Task: estimate the r2SCAN meta-GGA result for Sr2HfPbO6 (R3) (remark: doubtful).
Answer: lowest optical-branch frequency at the BZ center (negative for an imaginary mode) -39.67 cm-1, mean electronic dielectric constant ε_∞ 4.470, static refractive index n(0) averaged over directions 2.114 and Δn (n_e − n_o) -0.034

Q: What does HSEsol give for CrSn2TaO8 (Immm)?
A: The max. atomic spin moment m_s is 2.598 μ_B.

Q: What does r2SCAN meta-GGA give for Gd4PdO7 (C2/m) (remark: doubtful: it includes the strain energy of another functional's geometry)?
A: The formation energy per atom is -3.21 eV per atom.

Task: estimate the r2SCAN meta-GGA result for Zr2Al3 (Fdd2) (-1% biaxial strain in the (001) plane).
Answer: length of lattice vector a 9.489 Å, lattice parameter b 13.80 Å, lattice parameter c 5.597 Å, volumetric mass density 4.773 g cm⁻³, avg. NN distance r_NN 2.718 Å and d_min(Al–first shell) 2.621 Å
Experiment gives Zr2Al3 (Fdd2) a = 9.601, b = 13.91, c = 5.578 Å (on the paper's own axes). Experiment gives unstrained Zr2Al3 (Fdd2) a density of 4.7 g/cm³ (X-ray density).

Q: What does MACE-MPA-0 (machine-learned potential) give for YZrGe (P4/nmm)?
A: The elastic stiffness constant C44 is 45.36 GPa, the Poisson's ratio (Hill) is 0.255, the longitudinal sound velocity v_l (polycrystalline) is 4.812 km s⁻¹, the aggregate shear-wave velocity V_S is 2.761 km s⁻¹ and the elastic Debye temperature θ_D is 320.3 K.

Q: What does SevenNet-0 (machine-learned potential) give for PtAuF4 (C2/m)?
A: The cell volume per atom is 16.7 Å^3/atom.

Q: What does DFT (PBEsol) give for TaWRh4Ni2 (C2)?
A: The D(E) averaged from about 0.4 eV below to about 0.4 eV above E_F is 0.640 states/eV per atom and the configurational energy (Amm2 ordering taken as zero) is 1.488 meV atom⁻¹.

Q: What does DFT (PBEsol) give for TiNbZn4 (F-43m) (biaxially strained by -3% in the (001) plane)?
A: The D(E) averaged from about 0.2 eV below to about 0.2 eV above E_F is 1.038 states/eV per atom, the elastic strain energy is 24.50 meV atom⁻¹ and the mean in-plane stress (negative in compression) is -9.169 GPa.